DFT-PBE gives Ba3Ni4Ge16 [I4/mmm] a net magnetic moment μ of 0.00 μB/atom.
DFT-r2SCAN gives Au2 K1 O4 P1 [I-42m, tetragonal] a lattice constant a of 5.932 Å, a lattice constant c of 6.596 Å, a mass density of 7.554 g/cc and an average nearest-neighbor distance of 1.907 Å.
DFT-r2SCAN gives Co1 Ga1 S7 Y3 [P6_3, hexagonal] (ferromagnetic (0001) planes stacked antiferromagnetically) an atomic volume of 20.2 Å³ per atom.
DFT-r2SCAN predicts that Mo5 N3 Nb1 [P3m1, trigonal] has an atomic volume of 12.2 Å³ per atom.
DFT-r2SCAN gives Pd2 S2 Se1 Te1 [P1, triclinic] ((001) plane strained biaxially by +1%, remaining dimensions unchanged) an energy relative to the unstrained structure of 2.427 meV/atom and an average in-plane normal stress (+ tensile, − compressive) of 1.719 GPa.
SevenNet-0 (machine-learned potential) predicts that AlNi7 [P2/m] has a softest optical mode frequency at q = 0 (negative if unstable) of 95.40 cm^-1.
DFT-PBEsol predicts that CdMnSSe [Pmm2] has a formation energy of -0.45 eV/atom.
DFT (LDA) gives Ga2 Na2 Se1 Te3 [Fmm2, orthorhombic] (+1.2% (010) biaxial strain) (remark: doubtful: the gap is so narrow that the bands may be inverted) a direction-averaged hole mass mh (harmonic mean) of 0.482 mₑ.
DD-PBE0 predicts that Al1 In1 Na2 S4 [I-4, tetragonal] has a calculated lowest direct bandgap of 4.317 eV.
DFT-PBEsol predicts that B4 Nb1 V2 [Immm, orthorhombic] has an atomic volume of 9.0 Å³ per atom.
DFT-r2SCAN gives Fe5 Mn1 Ni2 [P4/mmm, tetragonal] a net magnetic moment μ of 2.42 μB/atom.
DFT-HSE06 predicts that chalcostibite copper antimony disulfide (under an applied pressure of 3 GPa) has a lattice constant a of 5.944 Å, a b-axis lattice constant of 3.748 Å, a lattice constant c of 14.26 Å, a mass density of 5.216 g/cc, an average nearest-neighbor distance of 2.327 Å and a smallest first-neighbour distance of sulfur of 2.284 Å. Experimentally, CuSbS2 (Pnma) has a = 6.016, b = 3.797, c = 14.499 Å (diffraction, on the paper's own axes). Experimentally, CuSbS2 (chalcostibite, Pnma) at ambient pressure has a density of 4.95 g/cm³ (natural mineral).
DFT-r2SCAN gives Si3 Ti2 Zr3 [Cmcm, orthorhombic] (-1% (100) biaxial strain) a longest Zr–X distance (X = first-shell neighbor) of 3.052 Å.
DFT-r2SCAN gives MgHg2S3 [Cm] (Cm order) an atomic volume of 24.9 Å³ per atom.
DFT-HSE06 predicts that Al1 Ga1 Np1 [P6_3/mmc, hexagonal] (remark: doubtful: it includes the strain energy of another functional's geometry) has an energy measured from that of the P6/mmm ordering with an unlike-pair fraction of 20% of -8.031 meV/atom.
TPSSh predicts that C20 Cl14 N4 [P-1, triclinic] (under an applied pressure of 3 GPa) has a calculated lowest direct bandgap of 1.939 eV.
r2SCAN+D3(BJ) gives V2CAs2 [R-3m] (-0.75% biaxial strain in the (0001) plane) a calculated E_gap of 0.00 eV.
DFT-r2SCAN gives Ba1 Cu1 S2 Te1 Y1 [Cmcm, orthorhombic] a calculated E_gap of 0.80 eV.
HISS gives C8H8N2O2 [C2/c, monoclinic] (under an applied pressure of 3 GPa) a calculated lowest direct bandgap of 3.753 eV.
SevenNet-l3i5 (machine-learned potential) gives Ag1 F6 Zr1 [Fm-3m, cubic] an arithmetic mean of the Voigt and Reuss shear moduli of 3.03 GPa, a polycrystalline Young's modulus (Hill) of 8.98 GPa, an elastic stiffness constant C11 of 78.79 GPa, an elastic stiffness constant C12 of 76.39 GPa, an elastic stiffness constant C44 of 5.53 GPa and a ν (Hill average) of 0.481.
LAK predicts that Mn3Pt [Pm-3n] has a DOS near EF (about ±0.2 eV) of 0.667 states/eV per atom, a spin polarisation in the vicinity of the Fermi level of -57.77 % and a maximum atom-resolved spin moment of 3.945 μ_B. As measured, Mn3Pt (cubic, Pm-3m) has an ordered moment of 3 μB (for Mn, 77 K).
DFT-r2SCAN gives Co7 Ta2 [C2/m, monoclinic] (with the lattice vectors of Hf2Co7) an average nearest-neighbor distance of 2.398 Å and a mean bond length between the Ta site and its 16 nearest neighbours of 2.857 Å.
DFT-PBEsol gives La4 Pt1 S2 Se1 [Cmmm, orthorhombic] an atomic volume of 26.0 Å³ per atom.
DFT-r2SCAN predicts that Ga6Al2P5Sb3 [R3m] (-1.6% biaxial strain in the (11-20) plane) (remark: doubtful: the gap is so narrow that the bands may be crossed or inverted) has a calculated lowest direct bandgap of 0.027 eV.
PET-OMat-S (machine-learned potential) predicts that As1 La4 Te3 [R-3m, rhombohedral] has an arithmetic mean of the Voigt and Reuss shear moduli of 25.76 GPa, a polycrystalline Young's modulus (Hill) of 66.90 GPa, an elastic stiffness constant C11 of 88.34 GPa, an elastic stiffness constant C12 of 30.54 GPa, an elastic stiffness constant C13 of 46.63 GPa and an elastic stiffness constant C33 of 74.30 GPa.
PBEsol+D3(BJ) gives a 2D form of indium monoselenide (uniaxial strain of +0.8% parallel to the shortest primitive vector) a calculated lowest direct bandgap of 1.923 eV.
r2SCAN+D3(BJ) predicts that Y3NbO7 [Cmcm] (+2.4% biaxial strain in the (001) plane) has an atomic volume of 13.4 Å³ per atom.
DFT-HSE06 gives cesium tetrafluoroantimonate(III) [C2, monoclinic] (with the lattice vectors of CsAsF4) (remark: doubtful) a direction-averaged hole mass mh (harmonic mean) of 4.820 mₑ.
LDA (VWN) gives A15 V3Ni a DOS near EF (about ±0.2 eV) of 1.493 states/eV per atom.
TM gives B2 In5 N8 Sc1 [P3m1, trigonal] (remark: doubtful: the gap is so narrow that the bands may be inverted) a direction-averaged hole mass mh (harmonic mean) of 0.185 mₑ.
PET-OMat-S (machine-learned potential) predicts that CoCuAs [F-43m] (remark: without LO-TO splitting) has a highest-frequency Γ mode without LO–TO splitting of 248 cm^-1.
v2-sregTM predicts that Au1 Ni4 Sn1 [C2/m, monoclinic] (remark: doubtful: the average over energy may be far from the value at the Fermi level itself, and can even change the other way) has a DOS near EF (about ±0.2 eV) of 0.928 states/eV per atom.